First-principles data

marcasite-type ruthenium diantimonide (space group Pnnm) by r²SCAN => atomic volume 21.5 Å³/atom; vs expt.: volume = 21.05 Å³/atom (diffraction)
spinel MgRh₂O₄ by r²SCAN => atomic volume 11.2 Å³/atom; vs expt.: volume = 11.08 Å³/atom (diffraction)
rhombohedral TlErTe₂ (space group R3̄m) by r²SCAN+rVV10 => atomic volume 33.4 Å³/atom
cubic La₄AuTe₃ (space group Pm3̄m) by r²SCAN+rVV10 => modulus of rigidity 25 GPa, Young's modulus of elasticity 66 GPa
Cu2Nb3Se6 (space group Cmc21) by r²SCAN+rVV10 (remark: with most of the surface rearranged) => elongation ratio of the Wulff shape 1.08, particle flatness (Wulff model) 1.33, percentage area of the main crystallographic form in the equilibrium habit 27 %, weighted surface energy γ̄ (Wulff shape) 1.06 J/m2, formation energy at a particle size of 5 nm -0.672 eV per atom, equilibrium morphology sphericity 0.93
L12 trinickel aluminide(110) surface by r²SCAN => γ_surf 2.46 J/m2
orthorhombic Mg₂Hg (space group Pnma), hydrogen in an interstitial position by r²SCAN => H binding energy (one added atom) -0.56 eV, V(host + one H atom) − V(host) 7.6 Å³, net cell magnetic moment change ΔM for one added H atom 0.00 μ_B
hexagonal Re₂N (space group P6₃/mmc) by LDA => K_0 443 GPa; vs expt.: bulk modulus = 401 GPa (powder, experimental bulk modulus from cited work)
chalcopyrite BeSiN2 (space group I-42d) by r²SCAN => formation enthalpy -1.40 eV per atom
Mg4HgS5 (space group Cmc21) by a calculation of effective masses (r²SCAN on HSE06's structure, without spin-orbit coupling) => electron effective mass for density of states calculations 0.35 m_0, hole density-of-states effective mass 4.48 m_0, average effective mass of holes 2.64 m_0, smallest splitting between the lowest and next conduction bands near the conduction band minimum 0.86 eV, smallest principal value of the conduction-band effective mass tensor 0.33 m_0, effective electron mass m_n* in the direction of largest mass 0.39 m_0
orthorhombic La₅Pb₂Sn₂(001) surface (space group Cmce) by r²SCAN+rVV10 => vacuum work function 2.64 eV
cubic Ti₆Ga₂O(111) surface (space group Fm3̄m) by the study of a molecule's splitting in DFT (r²SCAN, on a path from the gas that only a learned potential relaxed) (remark: on (111)) => ΔE‡_diss from H₂(g) (r²SCAN) 0 eV